First-principles data

With evGW0@r2SCAN, we obtain for Cu2GaInS4 (#82) a computed direct band gap of 3.182 eV.
With hybrid DFT (HSE06), we obtain for Cd3MgS2Se2 (#42) a computed direct band gap of 2.239 eV.
With hybrid DFT (HSE06), we obtain for AgInO8S2 (#12) a computed direct band gap of 4.766 eV.
Calculations on HfSn2S4Se2 (P-3m1) with hybrid DFT (HSE06) yield a computed direct band gap of 2.018 eV.
Calculations on AgBiBr6Cs2 (#225) (at 6 GPa) with TASK yield a computed direct band gap of 3.197 eV. In experiments on AgBiBr6Cs2 (Fm-3m), the smallest direct gap is 2.5 eV (film, optical absorption).
With TASK, we obtain for F6InNaRb2 (#87) (+3.6% isotropic strain within the (110) plane) a computed direct band gap of 8.290 eV.
Calculations on Cd3S4Zn (#215) with r2SCANh yield a computed direct band gap of 2.338 eV.
With rev-vdW-DF2, we obtain for AgTlGeSe4 (I-4) (on the lattice of AgInGeSe4) a computed direct band gap of 0.276 eV.
With HISS, we obtain for AlAs (under biaxial strain of +1.5% in the (110) plane, other dimensions fixed) a computed direct band gap of 3.004 eV. As measured, unstrained AlAs (zincblende, F-43m) has a smallest direct gap of 3.03 eV (300 K, excitonic gap, high impurity content, photoluminescence).
Calculations on Br3HgLi (#12) (under biaxial strain of +1% in the (001) plane, other dimensions fixed) with HSE06+D3(BJ) yield a computed direct band gap of 3.031 eV, a strain-induced change in total energy of 0.643 meV atom⁻¹ and an avg. in-plane stress (+ = tension) of 0.359 GPa.
With DSH, we obtain for layered hexagonal MgMoN2 (-4.5% isotropic strain within the (10-10) plane) a computed direct band gap of 2.052 eV.
Calculations on Ge2Si (P-3m1) with hybrid DFT (HSE06) yield a computed direct band gap of 1.214 eV.
Calculations on α-SSn (#62) (+1% isotropic strain within the (100) plane) with GW (G0W0@HSE06) (remark: doubtful: the result may owe much to the strain of another method's geometry) yield a computed direct band gap of 1.866 eV. As measured, unstrained SSn (orthorhombic puckered-layer (Pmcn), Pnma) has a smallest direct gap of 1.28 eV (300 K, polarized reflection/transmission).
Calculations on Au2BaSeSiTe3 (#1) with WC yield a computed direct band gap of 0.782 eV.
Calculations on AsGaSiTe (#156) (lattice parameters set to GaAsSiSe values) with PBEsol0 yield a computed direct band gap of 2.178 eV.
Calculations on Cd4HgSe2Te3 (#160) (lattice parameters set to HgZn4Se2Te3 values) with hybrid DFT (HSE06) yield a computed direct band gap of 1.017 eV.
Calculations on Ca2RuH6 (Fm-3m) with DFT (r2SCAN) yield a computed direct band gap of 2.851 eV.
With GW (G0W0@r2SCAN), we obtain for Ba2Br6KNa (#146) (+1.5% isotropic strain within the (0001) plane) a computed direct band gap of 7.019 eV.
With DFT (r2SCAN), we obtain for As4GaIn3 (#115) a computed direct band gap of 0.164 eV. In the lab, In0.75Ga0.25As (alloy, F-43m) shows a band gap of 0.57 eV (12 K, band-to-band photoluminescence peak).
With DD-r2SCANH, we obtain for PbZn2Te3 (Imm2) (on the lattice of HgZn2Te3) a computed direct band gap of 2.289 eV.
Calculations on SrZnO2 (Cmcm) with DD-RSH-CAM yield a computed direct band gap of 5.092 eV. Experiment gives SrZnO2 (Pnma) a band gap of 3.95 eV (nanostructure, optical absorption edge).
With DFT-LDA, we obtain for MgCd3Te4 (P3m1) (on the lattice of MgZn3Te4) a computed direct band gap of 1.357 eV.
With DFT (r2SCAN), we obtain for AlInN3Sc (#164) a computed direct band gap of 1.857 eV.
Calculations on SrCaZnAs2 (Cmc21) (+1.6% biaxial strain in the (100) plane, other dimensions held) with DFT (PBEsol) yield a computed direct band gap of 0.631 eV.